Calculated properties

We ran DFT-PBEsol on Al7P4As2Sb in Cm and found that its computed direct band gap is 0.613 eV.
When a two-dimensional crystal of MoO3 (+1% biaxial strain in its plane) is calculated with DFT (r2SCAN) (remark: doubtful), the computed direct band gap is 3.261 eV.
When ordered Al0.5In0.5GaS3 in R3, No. 146 (+3% uniaxial strain along [11-20], other dimensions held) is calculated with PBE+D3, the computed direct band gap is 0.699 eV.
We ran HSE06@PBE on LiC in Immm, No. 71 (+1.5% biaxial strain in the (001) plane) and found that its computed direct band gap is 4.703 eV.
We ran revPBE on TlBiSeTe in R3m (-2% biaxial strain in the (0001) plane) and found that its computed direct band gap is 0.323 eV.
We ran HSEsol on FeSi-type RuSi and found that its computed direct band gap is 0.930 eV. Measurements on RuSi (P213) find a band gap of 0.26 eV (electrical transport).
When Li2Sr6SbAsO12 in R-3, No. 148 (+1.6% biaxial strain in the (11-20) plane, other dimensions held) is calculated with RPBE+D3, the computed direct band gap is 3.440 eV.
When MgZnTe2 in P3m1 is calculated with DFT (r2SCAN), the computed direct band gap is 2.043 eV.
We ran GW (G0W0 from PBE) on TiSiO4 in F-43m (at 1.5 GPa) and found that its computed direct band gap is 7.187 eV.
When ordered Na0.5Li0.5NbO3 in R3, No. 146 is calculated with DFT-PBEsol, the computed direct band gap is 3.155 eV.
When W2MoSi6 in C222, No. 21 (-3.6% biaxial strain in the (010) plane, other dimensions held) is calculated with HSEsol, the computed direct band gap is 0.869 eV.
We ran rVV10 on ordered Sr3Si0.5Ge0.5O in Pmma, No. 51 (+2.4% biaxial strain in the (001) plane) and found that its computed direct band gap is 0.176 eV.
We ran HSE06@PBE on SnGe4Te5 in Cm (+1.2% biaxial strain in the (001) plane) (remark: doubtful: the step to a band edge, which was taken from another method's bands, may not hold here) and found that its computed direct band gap is 0.842 eV.
We ran HSE06@PBE on defect chalcopyrite ZnGa2Se4 in I-4 and found that its computed direct band gap is 2.419 eV. Experiment gives it a band gap of 2.2 eV (defect chalcopyrite, 298 K, approximate).
We ran HSE06@PBE on SnWO5 in Pm, No. 6 (+3.6% uniaxial strain along [001]) and found that its computed direct band gap is 2.580 eV.
When Pb2YNbO6 in Fm-3m, No. 225 is calculated with r2SCAN0, the computed direct band gap is 4.663 eV.
When LuHf2NbO8 in Cmm2 is calculated with DFT (r2SCAN), the computed direct band gap is 3.242 eV.
We ran DFT-PBEsol on zinc-blende AlP in F-43m and found that its computed direct band gap is 3.113 eV. As measured, it has a smallest direct gap of 3.62 eV (zincblende, 300 K, excitonic gap, photoluminescence).
When ordered Ba0.5Sr0.5Zr0.5Ti0.5O3 in Pmm2, No. 25 (-0.75% uniaxial strain along [001]) is calculated with hybrid DFT (HSE06), the computed direct band gap is 3.995 eV.
We ran DFT-PBE on Mg2Cd3Zn3O8 in P3m1 (+1.2% uniaxial strain along [0001]) and found that its computed direct band gap is 0.358 eV.
When ordered In0.5Ga0.5Te in P-6m2, No. 187 is calculated with vdW-DF-cx, the computed direct band gap is 0.288 eV.
When GaAl4Sb5 in Cm is calculated with DFT (LDA), the computed direct band gap is 0.824 eV. Measurements on Al0.8Ga0.2Sb (alloy, F-43m) find a band gap of 1.49 eV (300 K, cast ingot, p-type 8.6e17 to 2.8e18 cm-3, optical).
We ran HSE06@PBE on GaB5N3P3 in Amm2 and found that its computed direct band gap is 1.115 eV.
When trigonal Se in P3221 is calculated with hybrid DFT (HSE06), the computed direct band gap is 1.145 eV. Experimentally, it has a smallest direct gap of 1.95 eV (at an unstated temperature).
We ran DFT-PBEsol on α-LiH2N (-1.5% biaxial strain in the (110) plane) and found that its computed direct band gap is 3.533 eV.
When GeSi11 in Pmm2, No. 25 (+3% uniaxial strain along [010], other dimensions held) is calculated with GW (G0W0 from PBE), the computed direct band gap is 0.820 eV.
We ran HSE06@PBE on CsGaTe2 in C2/c (-1% biaxial strain in the (010) plane) and found that its computed direct band gap is 2.208 eV.
When Ca2Cd2SbAsI2 in Fmm2 (+2.4% shear strain between [001] and [100]) is calculated with PBE0@PBE, the computed direct band gap is 2.639 eV.
When LiNaO in P4/nmm, No. 129 is calculated with PBE+D3(BJ), the computed direct band gap is 3.534 eV.
We ran PW91 on a two-dimensional crystal of ordered InTe0.5Se0.5 (+2% uniaxial strain in its plane, at right angles to a shortest lattice vector) and found that its computed direct band gap is 1.127 eV.
When SnO2 in P6222, No. 180 is calculated with DFT-PBE, the computed direct band gap is 1.854 eV. In experiments on SnO2 (rutile, P42/mnm), the band gap is 3.8 eV (powder, UV-vis-NIR diffuse reflectance).
When zinc blende BP in F-43m, No. 216 is calculated with hybrid DFT (HSE06), the computed direct band gap is 4.346 eV. In the lab, BP (F-43m) shows a smallest direct gap of 4.25 eV (film, photo- and electroreflectance).